Computed values

GGA-PBEsol run on Mg6CdZnO8 (space group P4/mmm) finished: atomic volume = 10.0 Å³ per atom
GGA-PBEsol run on NaBC (space group P-6m2) finished: atomic volume = 9.5 Å³ per atom
r2SCAN meta-GGA run on Au5AgAl (space group P4/mmm) finished: phonon contribution to the basal-plane electrical resistivity at 300 K = 7.411 uOhm cm, c-axis ρ_e-ph at 300 K = 7.885 uOhm cm, EPC constant λ = 0.369, electronic mean free path ℓ at 300 K = 14.87 nm
GGA-PBEsol run on ordered HgSe0.4Te0.6 (space group R3m) finished: formation energy per atom = -0.16 eV per atom
HSE06 hybrid DFT run on BeMgSn2P4 (space group I-42m), on the lattice of BeMgSn2As4 finished: calculated E_g^dir = 1.180 eV
MACE-MPA-0 (machine-learned potential) run on Ag2Zn (space group I4/mmm), +1.2% equibiaxial strain in (100) (remark: doubtful: it relaxed to a cell whose proportions differ from the given one's by over 8%; without LO-TO splitting) finished: highest Γ-point phonon frequency = 146 cm⁻¹
DFT-LDA run on CrHfAs2 (space group P-3m1) finished: electronic DOS in a window of about ±0.4 eV centered on the Fermi energy = 0.573 states/eV per atom, maximum local spin moment = 2.301 μB
DFT-LDA run on CoCu5 (space group Cmmm) finished: electronic DOS in a window of about ±0.2 eV centered on the Fermi energy = 0.884 states/eV per atom, spin polarization around the Fermi energy = -62.37 %, maximum local spin moment = 1.135 μB
MS1 run on MgCd2SeTe2 (space group C2) finished: calculated E_gap = 0.75 eV
r2SCAN meta-GGA run on Ti3NbC3N (space group Amm2) finished: resistivity ρ at 300 K = 18.3 uOhm cm
r2SCAN meta-GGA run on MnCu2SnTe3Se (space group Cm), on the lattice of MgCu2SnTe3Se finished: ⟨d_NN⟩ = 2.541 Å, average Mn-site bond length (4 nearest neighbors) = 2.708 Å
PET-MAD-S 1.6 (machine-learned potential) run on VPtAl2 (space group P4/mmm) (remark: without LO-TO splitting) finished: highest Γ-point phonon frequency = 375 cm⁻¹
PBEsol+DMFT run on Cs3CuF6 (space group P-1), pressurized to 4 GPa finished: calculated E_gap = 4.67 eV
r2SCAN meta-GGA run on CdInGaSnAs4 (space group I-4) finished: formation energy per atom = -0.31 eV per atom
GGA-PBEsol run on Zn2GeSiSbP3 (space group P1), on the lattice of Zn2SnSiSbP3 finished: lowest zone-centre optic mode frequency (negative when imaginary) = 82.61 cm⁻¹
r2SCAN meta-GGA run on Ca3BPO3 (space group P63/mmc) (remark: doubtful) finished: average electron effective mass = 0.92 mₑ
r2SCAN+rVV10 run on TiS2 (space group P42/mnm) finished: atomic volume = 19.5 Å³ per atom; vs experiment: TiS2 (C2/m): volume = 39.12 Å³/atom (diffraction)
MS1 run on BaCo2C2 (space group I4/mmm) finished: electronic DOS in a window of about ±0.2 eV centered on the Fermi energy = 0.289 states/eV per atom
GFN1-xTB (tight binding) run on ordered Sn0.125Si0.875 (space group I-42m), -3% biaxial strain in (001), no Poisson relaxation finished: E(ε) − E(0) = 27.05 meV atom⁻¹, average in-plane stress (tensile positive) = -6.786 GPa
GGA-PBEsol run on SrMg2Ag4 (space group I4/mmm) finished: K_0 = 60 GPa
HSE06+BSE run on RbBaCO3F (space group P-6m2) finished: ground-state direct-exciton binding energy = 1.922 eV, refractive index n at 589 nm with electron-hole interaction = 1.631
PET-OMAD-S (machine-learned potential) run on In3Ga2As4Bi (space group R3m) finished: C44 = 18.90 GPa, ν_H = 0.320, v_L (polycrystal) = 3.596 km s⁻¹, transverse sound velocity v_t of the polycrystalline aggregate = 1.849 km s⁻¹, Debye temperature from elastic constants = 203.8 K
HSE06 hybrid DFT run on SrRhGe3 (space group I4mm) (remark: without LO-TO splitting) finished: highest Γ-point phonon frequency = 240 cm⁻¹
GGA-PBEsol run on Sc2CuIn (space group P4/mmm) (remark: without LO-TO splitting) finished: highest Γ-point phonon frequency = 233 cm⁻¹
MACE-MPA-0 (machine-learned potential) run on SrInN (space group P4/nmm) finished: formation energy per atom = -0.47 eV per atom
GGA-PBEsol run on SrHfNb2O8 (space group P-3m1) (remark: without LO-TO splitting) finished: highest Γ-point phonon frequency = 941 cm⁻¹
GGA-PBEsol run on ScRbO2 (space group R-3m) finished: lowest zone-centre optic mode frequency (negative when imaginary) = -107.8 cm⁻¹
r2SCAN meta-GGA run on NaAuZn2Sn (space group I4mm) finished: formation energy per atom = -0.16 eV per atom
DFT-LDA run on InAl2As3 (space group I-4m2) finished: calculated E_gap = 1.00 eV
MACE-MPA-0 (machine-learned potential) run on TiNb2V (space group F-43m) finished: lowest zone-centre optic mode frequency (negative when imaginary) = 107.8 cm⁻¹
GGA-PBEsol run on B2 RuAl (space group Pm-3m), +0.75% equibiaxial strain in (110) finished: atomic volume = 13.3 Å³ per atom; vs experiment: unstrained RuAl (Pm-3m): volume = 13.39 Å³/atom (diffraction)
rev-vdW-DF2 run on InPd (space group P63/mmc), with the lattice vectors of InCu finished: electronic DOS in a window of about ±0.2 eV centered on the Fermi energy = 0.356 states/eV per atom, mean Fermi speed = 8.927 10⁵ m/s